Calculated properties

formula; space group; system; theory; result; measured
zinc hafnium selenide (Zn2HfSe4); I-4; -; r²SCAN+rVV10; energy of formation -0.94 eV per atom; -
KGaAl2SnP4; P6_3mc; temperature: 300; HSE06; "lattice thermal conductivity in its best direction at 300 K by the Boltzmann equation in HSE06 15.74 W/(m K); mean lattice thermal conductivity with one isotope of each element at 300 K by the Boltzmann equation in HSE06 11.60 W/(m K); share of the heat-carrying phonons' scattering that is by four-phonon collisions at 300 K by the Boltzmann equation in HSE06 13.6 %; free path beyond which half of the heat is carried at 300 K by the Boltzmann equation in HSE06 36.6 nm; lattice thermal conductivity along a at 300 K by the Boltzmann equation in HSE06 15.74 W/(m K); lattice thermal conductivity along b at 300 K by the Boltzmann equation in HSE06 15.74 W/(m K)"; -
potassium selenide (KSe2); Cmc2_1; -; an independent-particle absorption spectrum (r²SCAN+rVV10, shifted to HSE06's gap); theoretical height of the onset of absorption above the band gap 0.17 eV; -
Ba3GeO4; Pmn2_1; -; a calculation of effective masses (r²SCAN on HSE06's structure, without spin-orbit coupling); "distance from the electrons' edge to the other spin's 0.00 eV; electrons' distance to the next band at their edge 0.00 eV; holes' least distance to the next band, among the states near their edge 0.00 eV; hole mass in the lightest direction 0.62 mₑ; hole mass in the heaviest direction 1.64 mₑ; distance from the holes' edge to the other spin's 0.00 eV"; -
Sb2OSe2(100) surface; C2/m; -; r²SCAN+rVV10; ionization potential 5.27 eV; -
lutetium hafnium sulfide (Lu2HfS5); Cmcm; -; r2SCAN; volume 25.7 Å³ per atom; -
PdGeSe; Pca2_1; -; HSE06; theoretical least direct gap 0.60 eV; -
WB6O12(211) surface; Pnnm; -; r2SCAN; surface energy 0.36 J/m²; -
KMoOCl2F3(001) surface; P-1; -; r²SCAN+rVV10; ionization potential 8.41 eV; -
gadolinium iron oxide (GdFeO3); Pnma; -; r2SCAN; energy of formation -2.76 eV per atom; formation enthalpy -1360 kJ/mol, or -2.82 eV/atom (298.15 K, solid-state electrochemical cells and DSC)
BaYAlTiO6; Cm; -; r2SCAN; bulk modulus 178 GPa; -
MnAg3 intermetallic; P4/mmm; (102) facet; r2SCAN; surface energy 1.05 J/m²; -
Al2Si7C7N2; Pmn2_1; -; r2SCAN; "density 3.23 g/cm³; energy above competing phases 18 meV/atom; cohesive energy 6.29 eV/atom"; -
Hf2CN; I41/amd; -; r2SCAN; "spin polarisation of the current, negative for the minority spin 0.00 %; lowest plasma frequency of any direction 5.20 eV; highest plasma frequency of any direction 6.69 eV; resistivity times mean free path 12.2 10⁻¹⁶ Ω m²; resistivity times mean free path, along the best axis 10.8 10⁻¹⁶ Ω m²; resistivity times mean free path, along the worst axis 16.4 10⁻¹⁶ Ω m²"; -
strontium bismuth protactinium oxide (Sr4Bi3PaO12); P-1; -; r2SCAN; energy of formation -2.49 eV per atom; -
HfZn2Al intermetallic; P4/mmm; (221) facet; PBEsol; work function 4.18 eV; -